First-principles data

* ordered In0.2Ga0.8As0.4Sb0.6 (#119): DFT-PBEsol ΔEf -0.13 eV/atom
* ZrV3Si8 (#21): DFT-PBE (remark: doubtful: it includes the strain energy of another functional's geometry) ΔEf -0.42 eV/atom
* ordered CdS0.5Se0.5 (#156), biaxially strained by +0.5% in the (0001) plane: DFT-PBEsol mh* (harmonic average over directions) 0.216 m_e, strain energy per atom 0.354 meV atom⁻¹, mean in-plane stress σ∥ (positive = tensile) 0.431 GPa
* CsLiTeO4 (I-4): DFT-r2SCAN electron band mass 0.72 m_e
* Sr3HfSn2O9 (#65), at a pressure of 2 GPa: WC computed minimum direct energy gap 3.208 eV
* VW3MoC4N (#8), under uniaxial strain of +2.25% in the [100] direction: DFT-r2SCAN a 12.55 Å, b 2.878 Å, cell parameter along the c axis 5.709 Å, crystal density 12.30 g/cc, ⟨dNN⟩ 2.161 Å, minimum first-shell coordination distance d_min of Mo 2.168 Å
* LaAlSi (#109), +2% biaxial strain in (001), no Poisson relaxation: PET-OMat-S (machine-learned potential) (remark: without LO-TO splitting) ω_max(Γ) 395 cm⁻¹; vs experiment: unstrained LaAlSi (body-centered tetragonal, LaPtGe-type, I41md): highest zone-centre phonon 422 cm⁻¹ (single crystal, 300 K, polarized Raman spectroscopy)
* HfMo2VO8 (#115): DFT-r2SCAN crystal density 6.366 g/cc, ⟨dNN⟩ 1.972 Å, a 3.919 Å, cell parameter along the c axis 9.328 Å, Mo-site bond length averaged over the 6 nearest neighbours 1.992 Å
* CoNiAl2 (Pm), +1.6% biaxial strain in the (001) plane, other dimensions held: DFT-PBEsol total magnetic moment per atom 0.08 μB per atom
* Mg5ZnO6 (C2/m), -1.2% biaxial strain in the (001) plane: DFT-PBEsol maximum distance from Mg to its first-shell neighbors 2.133 Å, lattice strain perpendicular to the (001) planes 0.852 %
* NbN (#194), with the lattice vectors of HfN: DFT-r2SCAN (remark: doubtful) average electron speed at the Fermi level 4.889 10⁵ m/s
* LiBe2PbGe (#129): DFT-r2SCAN (remark: doubtful) near-Fermi-level density of states (DOS, window half-width ≈ 0.2 eV) 0.170 states/eV per atom
* CdI2-type CoBr2: r2SCAN+rVV10 highest spin magnetic moment among all atomic sites 2.583 Bohr magnetons; vs experiment: ordered moment 2.8 μB (for Co, neutron diffraction)
* ordered Ta0.5Nb0.5W2 (#216): DFT (LDA) near-Fermi-level density of states (DOS, window half-width ≈ 0.2 eV) 1.044 states/eV per atom
* Ba3ZrTi2O9 (Cmm2), -0.8% biaxial strain in the (100) plane: DFT-PBEsol (remark: doubtful) mh* (harmonic average over directions) 1.209 m_e
* TlNbC2 (#186): GW (G0W0@PBEsol) computed E_gap 0.39 eV